hexagonal V2Fe3Ge (P63/mmc) by r²SCAN -> ΔEf -0.10 eV/atom
D019 ZrNi3 by r²SCAN -> shear modulus 78 GPa, modulus of elasticity 205 GPa
orthorhombic Y2Ti3O8Cl2 (Pbcn) by r²SCAN -> magnetic moment per atom 0.00 μB/atom
Hf3Si2 (P4/mbm) by r²SCAN -> shear modulus 105 GPa, modulus of elasticity 255 GPa
1T-TiS2 by GW (G0W0 from r2SCAN) -> calculated Eg 0.66 eV [experiment: optical gap 0.7 eV (C6 (CdI2 type), 298 K, near-stoichiometric, slightly Ti-rich)]
cubic Pr2Ti2O7 (Fd-3m), ion: Cu, by: interstitial, directions: 1 by HSE06 (on a learned potential's structures, which DFT didn't relax again where its forces were small, with any size correction from that potential's own relaxations, and in HSE06's lattice) -> HSE06 migration barrier of interstitial Cu along the lowest-energy path 1.433 eV
CsCdAuS2 (Cmme) by G0W0 with spin-orbit coupling -> calculated Eg 3.53 eV [experiment: CsCdAuS2 (phase not stated): band gap 3.0 eV]
Sr3Bi5 (Fdd2), (001) surface by r²SCAN (remark: perhaps lowered by a distortion) -> surface energy per unit area 0.36 J m-2
trigonal AlSiTe3 (P-31m) by G0W0 from r2SCAN -> calculated electronic energy gap Eg in the G0W0 approximation 1.84 eV
La5Ni2Al3 (Cmcm), (010) surface, no spin by r²SCAN -> surface energy per unit area 0.91 J m-2
C14 YMg2 (P63/mmc), (21-30) face by r²SCAN -> surface energy per unit area 1.03 J m-2
Ba2Ag2Te3 (C2/m) by r2SCAN+rVV10, with faces that a learned potential relaxed and DFT didn't -> E_form of a 5 nm particle from MLFF-relaxed slabs not re-relaxed in DFT -1.113 eV/atom
orthorhombic Mg3RhSn (Cmcm), (132) face by PBEsol -> surface energy per unit area 1.03 J m-2
orthorhombic Sr15MgSc32O64 (Fmm2) by r²SCAN -> volumetric mass density 4.51 g/cc, E_compound − E_competing phases 42 meV per atom, cohesive energy (E_coh) 6.63 eV/atom
CsZnTl4 (Immm), (001) surface by RPBE -> surface energy per unit area 0.08 J m-2
monoclinic KCu4AsS4 (P21) by r²SCAN -> volume per atom 19.4 Å3/atom [experiment: volume 19.65 Å³/atom (293 K, diffraction)]